{"formula": "(110) Re₂TaTi surface", "sg": "Fm3̄m", "case": "film 4.5 angstroms in thickness", "xc": "LDA", "density of states within about 0.2 eV of the Fermi level [states/eV per atom]": 1.196}
{"formula": "As₃B₅GaP₃", "sg": "P3m1", "case": "substitutional zinc on the boron site (site 3 of 5), substituted fraction x = 1/15", "xc": "PBEsol", "substitution energy [eV]": 0.49}
{"formula": "(001) rock-salt scandium monosulfide surface", "sg": "Fm3̄m", "case": "film 7.7 angstroms in thickness", "xc": "LDA", "work function [eV]": 3.06}
{"formula": "(112̄0) AsBGaSb surface", "sg": "R3m", "case": "film 3.8 angstroms in thickness", "xc": "PBEsol", "ionization energy [eV]": 5.15}
{"formula": "Ga4AlP5", "case": "(100) film, about 9 Å thick ({310} on the underlying cubic axes), with In for the outermost Ga", "xc": "RPBE+D3+SOC", "ionization energy [eV]": 4.43}
{"formula": "(110) sodium iron trifluoride surface", "sg": "Cmcm", "case": "film 12.1 angstroms in thickness", "xc": "PBE", "net magnetic moment [μB/atom]": 0.80}
{"formula": "Co₆MnPt", "sg": "P4/mmm", "case": "substitutional zinc on the cobalt site (next to 8 Co and 4 Mn), 4.17% Zn-doped", "xc": "PW91", "density of states within about 0.4 eV of the Fermi level [states/eV per atom]": 1.438, "spin polarisation near the Fermi level [%]": -20.13, "net spin moment of the cell [μB]": 42.79, "largest spin moment on one atom [μB]": 2.217}
{"formula": "TlBiCl4", "sg": "Cmmm", "case": "(010) surface, 20.2 Å film", "xc": "PBEsol", "surface energy [J/m2]": 0.03}
{"formula": "AuCuSb", "sg": "Pmm2", "case": "(010) surface, 14.7 Å film", "xc": "WC", "density of states within about 0.2 eV of the Fermi level [states/eV per atom]": 0.331}
{"formula": "silver tin diselenide", "sg": "R3̄m", "case": "substitutional antimony on the tin site, substituted fraction x = 1/7", "xc": "PET-OMat-S (machine-learned potential)", "substitution energy [eV]": 0.44}
{"formula": "S₅SeZn₆", "sg": "P3m1", "case": "neutral zinc vacancy defect (site 2 of 6), supercell of 36 atoms", "xc": "PBE", "remark": "doubtful: the moment doesn't fit the electron count, so bands are partly filled on this k-mesh", "net spin moment of the cell [μB]": 0.541, "largest spin moment on one atom [μB]": 0.065}
{"formula": "(100) strontium iodide surface", "sg": "Pnma", "case": "film 18.9 angstroms in thickness", "xc": "HSE06@PBE", "electron affinity [eV]": 2.14}
{"formula": "CdHgSTe", "sg": "Pmm2", "xc": "PBEsol", "formation energy [eV/atom]": -0.29}
{"formula": "Al₄Li₅", "sg": "C2/m", "case": "substitutional zinc on the aluminum site (next to 3 Al and 11 Li), substituted fraction x = 1/32", "xc": "r²SCAN+rVV10", "substitution energy [eV]": -0.07}
{"formula": "(112̄0) Br₃Cl₃Cs₂Ti surface", "sg": "R3m", "case": "film 14.8 angstroms in thickness", "xc": "PBEsol", "surface energy [J/m2]": 0.09}
{"formula": "As₃Ga₄Sb", "sg": "R3m", "case": "substitutional silicon on the arsenic site (site 2 of 3), substituted fraction x = 1/12", "xc": "PET-MAD-S 1.6 (machine-learned potential)", "substitution energy [eV]": 1.08}
{"formula": "BiGeSbSe₄", "sg": "R3m", "case": "two-dimensional structure, layer count 1", "xc": "rev-vdW-DF2", "cleavage energy [J/m2]": 0.37}
{"formula": "Se₂TaTe₂W", "sg": "P3m1", "xc": "LDA", "density of states within about 0.4 eV of the Fermi level [states/eV per atom]": 0.417}
{"formula": "GaO₆TaTi", "sg": "P4₂nm", "case": "neutral gallium-on-titanium antisite, supercell of 36 atoms", "xc": "PBE", "mean outward shift of the defect site's first shell of neighbours [Å]": 0.034, "largest shift of a host atom [Å]": 0.056}
{"formula": "hafnium diselenide", "sg": "P6₃/mmc", "case": "two-dimensional structure, 4-layer", "xc": "PBE", "remark": "doubtful: the gap is so narrow that the bands may be crossed or inverted", "theoretical band gap [eV]": 0.10, "lab value": "bulk HfSe2 (P-3m1): band gap 1.31 eV (20 K, transmittance and thermoreflectance)"}
{"formula": "(112̄0) HgTe₂Zn surface", "sg": "R3m", "case": "film 4.4 angstroms in thickness", "xc": "PET-OMAD-S (machine-learned potential)", "surface energy [J/m2]": 0.18}
{"formula": "AlIn₃Se₄", "sg": "P1", "xc": "r²SCAN+D3(BJ)", "density [g/cm³]": 5.387, "mean distance to the nearest neighbour [Å]": 2.547, "lattice constant a [Å]": 6.032, "lattice constant b [Å]": 6.353, "lattice constant c [Å]": 6.361, "mean distance from In to its 4 nearest neighbours [Å]": 2.705}
{"formula": "vulcanite copper monotelluride", "sg": "Pmmn", "case": "two-dimensional structure, 2-layer", "xc": "r²SCAN+D3(BJ)", "remark": "doubtful", "cleavage energy [J/m2]": 0.52}
{"formula": "(110) CsCl-type AgLi surface", "sg": "Pm3̄m", "case": "film 17.6 angstroms in thickness", "xc": "PBEsol", "remark": "doubtful", "density of states within about 0.2 eV of the Fermi level [states/eV per atom]": 0.331}
{"formula": "S₂Se₃Te₃Zr₄", "sg": "P3m1", "case": "substitutional iodine on the tellurium site (site 3 of 3), substituted fraction x = 1/9", "xc": "rVV10", "lattice constant a [Å]": 3.778, "lattice constant c [Å]": 26.57, "mean distance from the doped site to its 3 nearest neighbours [Å]": 3.020, "change in volume per atom [%]": 0.353}
{"formula": "(110) NbRu₂Ta surface", "sg": "P4/mmm", "case": "film 8.6 angstroms in thickness", "xc": "LDA", "work function [eV]": 4.57}
{"formula": "AlIn₂N₄Sc", "sg": "Cmmm", "xc": "r²SCAN", "remark": "doubtful: it includes the strain energy of another functional's geometry", "formation energy [eV/atom]": -0.72}
{"formula": "(010) PdPtS₂Se₂ surface", "sg": "P2₁/c", "case": "film 8.3 angstroms in thickness", "xc": "LDA", "mean distance to the nearest neighbour [Å]": 2.296, "distance between the film's outermost nuclei [Å]": 6.778, "shortest distance between two atoms [Å]": 2.130}
{"formula": "RhGe", "sg": "Pnma", "case": "neutral Rh-on-Ge antisite, 32-atom cell", "xc": "r²SCAN", "mean outward shift of the defect site's first shell of neighbours [Å]": 0.041, "largest shift of a host atom [Å]": 0.158}
{"formula": "(001) tetragonal rutile tin dioxide surface", "case": "film 8.0 angstroms in thickness", "xc": "PBE", "remark": "doubtful: it includes the strain energy of another functional's geometry", "surface energy [J/m2]": 1.84}
{"formula": "Nb2WMo2", "sg": "Fmm2", "case": "(010) surface, 9.1 Å film", "xc": "PBE", "work function [eV]": 4.52}
{"formula": "KFeCl4", "sg": "P21/c", "xc": "r²SCAN", "theoretical widest gap near the Fermi level [eV]": 2.072, "theoretical gap between filled and empty levels [eV]": 2.072}